Calculated properties

Within DFT-r2SCAN, tetragonal Au2Ti (I4/mmm) is found to have a theoretical band gap of 0.00 eV.

monoclinic ordered Sn0.25Ge0.75Se (Pm) (+2% uniaxial strain parallel to [100]) was studied in GW (G0W0 from PBEsol), where its theoretical band gap equals 0.90 eV.

zinc blende LiCl was studied in vdW-DF, where its theoretical band gap equals 6.02 eV. Experiment gives LiCl (rock-salt, Fm-3m) a band gap of 9.5 eV (approximate).

Al2O3 (Pna21) (-1% biaxial strain in the (001) plane) was studied in r2SCAN+D3(BJ)-ATM, where its theoretical band gap equals 6.17 eV. Experiment gives unstrained Al2O3 (α (sapphire), R-3c) a band gap of 8.8 eV.

A sheet of ordered ReS0.5Se1.5 was studied in r2SCAN+rVV10, where its theoretical band gap equals 0.00 eV.

rhombohedral AlScMgO4 (R3m) (keeping the CdScAlO4 lattice) was studied in DFT-PBEsol, where its theoretical band gap equals 2.71 eV.

monoclinic MoWS3Se (Cm) (+6.75% shear deformation between [001] and [010]) was studied in GFN1-xTB (tight binding) (remark: doubtful: it relaxed to a cell whose proportions differ from the given one's by over 8%), where its theoretical band gap equals 1.47 eV.

Within DFT (LDA), monoclinic HfCl4 (P2/c) ((001) biaxial strain, ε = -1.5%) is found to have a theoretical band gap of 3.74 eV.

Within LAK, monoclinic ordered AlP0.25As0.75 (Cm) is found to have a theoretical band gap of 2.36 eV.

Within DFT-PBE, trigonal SnTaHfS6 (P3m1) (at p = 2 GPa) is found to have a theoretical band gap of 0.00 eV.

Within DFT-PBEsol, rhombohedral GaP (R-3m) (at p = 8 GPa) is found to have a theoretical band gap of 0.56 eV. When GaP (phase not stated) at ambient pressure is measured, the band gap is 2.25 eV (300 K, thermal band gap).

Within HSE06@PBE, monoclinic ordered Mg0.25Zn0.75O (Pm) (+3% shear deformation between [100] and [001]) is found to have a theoretical band gap of 3.00 eV. Experiment gives Mg0.25Zn0.75O (alloy, P63mc) a band gap of 3.83 eV (film, optical absorption).

Within DFT-PBEsol, rhombohedral Ga2SbCl (R-3m) is found to have a theoretical band gap of 0.00 eV.

Within DFT (LDA), orthorhombic FeLi2O3 (Cmc21) is found to have a theoretical band gap of 0.16 eV.

tetragonal NiPtHf2Ge2 (P-4m2) (ε_biax = +2% in the (001) plane, all other strains zero) was studied in r2SCAN0, where its theoretical band gap equals 1.32 eV.

trigonal LiCsSO (P3m1) was studied in PBE+D3, where its theoretical band gap equals 0.73 eV.